Calculated properties

formula; symmetry; system; functional; cell volume per atom [Å3/atom]; measured
WSnZnSe5; P-1, No. 2; -; r2SCAN+rVV10; 24; -
FeB-type MnB; Pnma; -; r²SCAN; 8; volume 8.58 Å³/atom (diffraction)
BiVTa2; P4/mmm, No. 123; -; r2SCAN+rVV10; 20; -
PdV3Sb3; P1, No. 1; -; r2SCAN+rVV10; 19; -
Bi2O6S; C2/c, No. 15; -; r2SCAN+rVV10; 13; -
BeV5Nb2SiB4; P4/mcc, No. 124; -; r²SCAN; 11; -
GeSi2N4; R-3; -; r²SCAN; 11; -
Pd2Se3; R-3; no spin; r2SCAN+rVV10; 20; -
FeTlCO4; P4/nmm, No. 129; -; r2SCAN+U; 16; -
Pd3BaSi5; P6_3mc, No. 186; -; r²SCAN; 18; -
Sc2SiTe5; P-1, No. 2; -; r2SCAN+rVV10; 30; -
Au2Mn2O5; P-3m1, No. 164; -; r2SCAN+U; 12; -
Mo7B2; P4/mbm, No. 127; -; r²SCAN; 14; -
Al2CO; Pmc21; -; SCAN; 11; -
ZrTaV2Se6; P21/m; -; r2SCAN+rVV10; 21; -
Zn2MgO3; Cc, No. 9; -; r²SCAN; 12; -
HfSi2N4; Pnma, No. 62; -; r²SCAN; 11; -
Sc16MgIrGa6Al8; Fm-3m; -; GGA-PBEsol; 18; -
TaZn2Y2N5; Pm, No. 6; -; r²SCAN; 13; -
VHfAlO6; C2, No. 5; -; r²SCAN; 11; -
NaCu2ScF8; P4/mcc; -; r2SCAN+U; 11; -
SnMnBi2S6; C2/m, No. 12; -; r2SCAN+rVV10; 24; -
Fe6ZnGa2; Fmmm; -; r²SCAN; 12; -
Cs2Ag4CdFe6F26; C2/m; -; r²SCAN; 15; -
SnV2C MAX phase; -; -; r²SCAN; 14; -
As2TeSeS; P21/c; -; r2SCAN+rVV10; 27; -
Sn3Se5; P2_1/m, No. 11; -; r2SCAN+rVV10; 27; -
Tc2SnSrO6; R3, No. 146; -; HSE; 12; -
magnesium carbodiimide (MgCN2); I-42d, No. 122; -; r²SCAN; 8; -
SnMg2Ba; P4/nmm, No. 129; -; r²SCAN; 31; -
NbCuCO5; Pbca, No. 61; -; r2SCAN+rVV10; 11; -
Nb3ScB8; P6/mmm, No. 191; -; r²SCAN; 9; -